Cs₂TiI₂Cl₄ (I4/mmm, No. 139) was studied in r2SCAN+rVV10, where its V_zz(Cs) equals 3.02 ×10²¹ V/m², its asymmetry parameter of the electric field gradient at Cs equals 0.00, its magnitude of e²qQ/h at the Cs site equals 0.250 MHz, its highest pure quadrupole resonance frequency of cesium equals 0.054 MHz, its V_zz(Ti) equals 3.53 ×10²¹ V/m² and its asymmetry parameter of the electric field gradient at Ti equals 0.00.
CaIr₆Al₁₂ (R3̄m, No. 166) was studied in DFT-r2SCAN, where its ε_2^inter(3 eV) equals 14 and its ε_2^inter(5 eV) equals 9.4.
Within r2SCAN+rVV10, Ba2MgBr6 (P21/c) is found to have a conduction-band effective mass of 0.36 m_0.
Nd₃TaO₇ (C222₁, No. 20) was studied in DFT-r2SCAN, where its electron density-of-states effective mass equals 1.7 m_0, its N_C (300 K) equals 5.8e+19 per cm³, its energy separation to the next conduction band equals 0.05 eV, its m_h* equals 2.1 m_0, its hole DOS effective mass equals 2.7 m_0 and its valence-band effective DOS at 300 K equals 1.1e+20 per cm³.
Within DFT-r2SCAN, K₂URuO₆ (Fm3̄m, No. 225) is found to have a 450 nm reflectance of 25 %, a 550 nm reflectance of 23 %, a 633 nm reflectance of 18 % and a 650 nm reflectance of 21 %.
Within DFT-r2SCAN, Zr₃Ni₃PdAs₄ (Pm, No. 6) is found to have an As 4s electron count per atom (filled states) of 1.5, a band center ε_4s − E_F of occupied As states of -12.17 eV, an As 4p electron count per atom (filled states) of 3.8 and a band center ε_4p − E_F of occupied As states of -4.31 eV.
La2YFeSn (P4/mmm) was studied in DFT-r2SCAN, where its V_zz(Fe) equals -7.21 ×10²¹ V/m², its asymmetry parameter of the electric field gradient at Fe equals 0.00, its V_zz(Sn) equals 0.42 ×10²¹ V/m² and its asymmetry parameter of the electric field gradient at Sn equals 0.00.
Within DFT-r2SCAN, Zr₂O(AsO₄)₂ (Cmce, No. 64) is found to have a Pugh's ratio B/G of 2.53, a longitudinal wave velocity of 7.09 km s⁻¹, a transverse speed of sound of 3.61 km s⁻¹, a Debye sound velocity v_D of 4.04 km s⁻¹, a Θ_D of 495 K and a minimum lattice thermal conductivity κ_min of 1.3 W m⁻¹ K⁻¹.
Within DFT-r2SCAN, HfTaCN (R3m, No. 160) is found to have a 450 nm reflectance of 44 %, a 550 nm reflectance of 75 %, a 633 nm reflectance of 79 % and a 650 nm reflectance of 80 %.
Cs₃BrCl₂ (P3̄m1, No. 164) was studied in r2SCAN+rVV10 shifted to the HSE06 gap, where its n(0) equals 1.60, its ε_∞ equals 2.55, its optical constant n at 589 nm equals 1.62, its long-wavelength refractive-index anisotropy equals 0.001, its birefringence Δn at 589 nm equals 0.001 and its reciprocal dispersive power equals 44.
Fr2RbPbF6 (Fm-3m) was studied in DFT-r2SCAN, where its V_zz(Pb) equals 0.00 ×10²¹ V/m², its V_zz(F) equals 6.97 ×10²¹ V/m² and its asymmetry parameter of the electric field gradient at F equals 0.00.
Measurements on ScPO4 (I41/amd) find an optical gap of 7.5 eV (powder, exciton peak in VUV luminescence excitation spectrum). Within DFT-r2SCAN, ScPO₄ (Cmcm, No. 63) is found to have a r2SCAN-calculated gap in the absence of spin-orbit effects of 4.00 eV.
Within DFT-HSE06, Fe₂Al₉Si₄O₂₄ (C2/m, No. 12) is found to have a largest sphere-integrated Fe moment magnitude of 3.57 μB and a largest sphere-integrated O moment magnitude of 0.16 μB.
Within DFT-r2SCAN, MgInSn (P2/m, No. 10) is found to have a magnitude of e²qQ/h at the In site of 62.9 MHz, a highest pure quadrupole resonance frequency of indium of 10.1 MHz, a V_zz(Sn) of 3.78 ×10²¹ V/m² and an asymmetry parameter of the electric field gradient at Sn of 0.67.
Within DFT-r2SCAN, Zr₃Pt₂AuAl₃ (P6̄2m, No. 189) is found to have a compression modulus of 157 GPa.
C₁₁H₈Cl₄N₃ORe (P1̄, No. 2) was studied in r2SCAN+rVV10, where its convex hull distance ΔE_hull equals 297 meV per atom, its atomization energy per atom equals 4.98 eV/atom, its ρ equals 2.50 g/cm^3 and its ΔE_f with SOC equals -0.191 eV/atom.
Within DFT-r2SCAN, MgIr2Sn (P4/mmm) is found to have an electronic density of states at the Fermi level N(E_F) of 0.50 per eV per atom.
Ti4N3 (C2/m) was studied in DFT-r2SCAN, where its 450 nm reflectance equals 49 %, its 550 nm reflectance equals 53 %, its 633 nm reflectance equals 53 % and its 650 nm reflectance equals 53 %.
Cs3Li2Br5 (Imm2) was studied in r2SCAN with spin–orbit coupling, where its valence-band spin splitting equals 0.00 meV and its spin splitting of the conduction band equals 0.00 meV.
Ni₄PtGa (Imma, No. 74) was studied in DFT-r2SCAN, where its ρλ figure of merit along the worst transport axis equals 17.3 ×10⁻¹⁶ Ω m² and its degree of transport spin polarisation equals 55 %.
Within DFT-r2SCAN, Mg₃FeRh₄ (Pmmm, No. 47) is found to have a Fe 3d electron count per atom (filled states) of 6.4, a band center ε_3d − E_F of occupied Fe states of -3.65 eV, a Rh 4d electron count per atom (filled states) of 8.7 and a band center ε_4d − E_F of occupied Rh states of -2.03 eV.
Within DFT-r2SCAN, MnNi4Sn (C2/m) is found to have a ρλ figure of merit along the worst transport axis of 30.0 ×10⁻¹⁶ Ω m².
Within GW (G0W0 from r2SCAN), K₃SiF₇ (P4/mbm, No. 127) is found to have a calculated min. direct gap of 11.06 eV, a quasiparticle renormalization factor Z at the VBM of 0.81 and a renormalisation factor Z at the conduction-band minimum of 0.91.
Within r2SCAN+U, KNa2LiFe2Ti2Si8O24 (Cc) is found to have a formation enthalpy of -2.89 eV/atom.